DFT results

ordered Mg0.5Cd0.5S0.5Se0.5 (R3m) (uniaxial strain ε = +1.5% along [11-20]) was studied in DFT-PBEsol, where its volume per atom equals 25 Å3/atom.
Within PET-OMAD-S (machine-learned potential), 2H-copper indium oxide ((0001) biaxial strain, ε = -2%) is found to have a frequency of the lowest Γ-point optical mode (negative values denote imaginary frequencies) of 32.45 cm⁻¹.
Within PET-OMAD-S (machine-learned potential), ordered Cd0.5Hg0.5Se (R3m) ((0001) biaxial strain, ε = -1%) is found to have a ΔE vs. the undeformed cell of 1.404 meV/atom and an avg. in-plane stress (+ = tension) of -0.810 GPa.
ordered WReS2.5Se1.5 (P3m1) was studied in PBE+D3(BJ), where its net magnetization equals 0.1 μB per atom.
Experiment gives unstrained LiCl (rock salt, Fm-3m) a band gap of 9.4 eV (mostly low-temperature values). lithium chloride (P63mc) ((0001) biaxial strain, ε_∥ = -2.4%, ε_⊥ = 0) was studied in SCAN, where its calculated smallest direct gap equals 6.858 eV.
Within EAM (force field), Co2NiCu (Pmm2) ((001) biaxial strain, ε = -1.2%) is found to have a volume per atom of 11 Å3/atom.
wurtzite cadmium(II) sulfide (P63mc) (initial structure: wurtzite) was studied in DFT (LDA) (remark: doubtful: it includes the strain energy of another functional's geometry), where its energy per atom referenced to the P63mc structure equals -0.54 meV/atom.
In experiments on Cr (Im-3m), the volume is 11.99 Å³/atom (diffraction). Cr (Im-3m) was studied in DFT-r2SCAN, where its volume per atom equals 11 Å3/atom.
Within r2SCAN+D3(BJ), TaSnPt2Te8 (P2/m) (+1.5% biaxial strain in the (001) plane, other dimensions held) is found to have a DOS near E_F (about ±0.4 eV) of 0.508 states/eV per atom, a ΔE vs. the undeformed cell of 3.378 meV/atom and an avg. in-plane stress (+ = tension) of 1.294 GPa.
TiWO5 (Pmc21) was studied in SevenNet-0 (machine-learned potential) (remark: without LO-TO splitting), where its highest phonon wavenumber at q = 0 (without LO–TO splitting) equals 978 cm⁻¹.
InGa2N3 (Cm) (-2% biaxial strain in the (001) plane) was studied in DFT-PBEsol, where its volume per atom equals 12 Å3/atom.
Within DFT-PBEsol, Li2TaPO6 (P4/m) (under an applied pressure of 8 GPa) is found to have a calculated smallest direct gap of 2.904 eV.
Ba3C (P63/mcm) was studied in optB88-vdW, where its DOS near E_F (about ±0.2 eV) equals 0.906 states/eV per atom.
ZnB4In (Pmmm) was studied in SevenNet-0 (machine-learned potential) (remark: doubtful: it relaxed to a cell whose proportions differ from the given one's by over 8%), where its volume per atom equals 11 Å3/atom.
In experiments on unstrained PbTe (rocksalt, Fm-3m), the smallest direct gap is 0.32 eV (300 K). Within RPBE, rock salt lead monotelluride (Fm-3m) (uniaxial strain ε = -1.2% along [001]) is found to have a calculated smallest direct gap of 0.698 eV.
KFe2Al9 (P6/mmm) was studied in DFT-PBE, where its largest on-site spin moment equals 0.000 Bohr magnetons.
Within DFT-r2SCAN, Mg4Ag3Au (Im-3m) ((001) biaxial strain, ε = -0.75%) (remark: doubtful: the k-mesh, or the interpolation on it, may be too coarse) is found to have a ΔE vs. the undeformed cell of 0.874 meV/atom and an avg. in-plane stress (+ = tension) of -0.814 GPa.
Within PET-OMat-S (machine-learned potential), Ga2CGe (P63/mmc) is found to have a second-order elastic constant C11 of 72.43 GPa, a second-order elastic constant C12 of 174.9 GPa, a second-order elastic constant C13 of 30.83 GPa, a second-order elastic constant C33 of 144.1 GPa and a second-order elastic constant C44 of 19.26 GPa.
O3-type NaVS2 was studied in DFT (LDA) (remark: not the ground state; doubtful: the average over energy may be far from the value at the Fermi level itself, and can even change the other way), where its spin polarisation in the vicinity of the Fermi level equals 91.02 %.
Cu2TlTe2 (I4/mmm) ((001) biaxial strain, ε = +0.5%) was studied in DFT-PBE, where its DOS near E_F (about ±0.2 eV) equals 0.356 states/eV per atom, its ΔE vs. the undeformed cell equals 0.192 meV/atom and its avg. in-plane stress (+ = tension) equals 0.263 GPa.
Within DFT-PBEsol, Ba4Ti3O10 (Cmce) (+1.2% uniaxial strain along [010]) is found to have a ΔE vs. the undeformed cell of 1.100 meV/atom and a uniaxial tensile stress (negative in compression) of 2.394 GPa.
When SbSeI (Pnma) is measured, the volume is 31.15 Å³/atom (diffraction). Within PET-OMAD-S+D3(BJ) (machine-learned potential), antimony selenide iodide (Pnma) is found to have a volume per atom of 28 Å3/atom.
Ta2MoC3 (C2/m) (uniaxial strain ε = -0.75% along [001]) was studied in DFT-r2SCAN, where its volume per atom equals 11 Å3/atom.
Within DFT-PBEsol, Y2Sc2InN5 (R3m) is found to have an electron band mass of 0.33 m₀.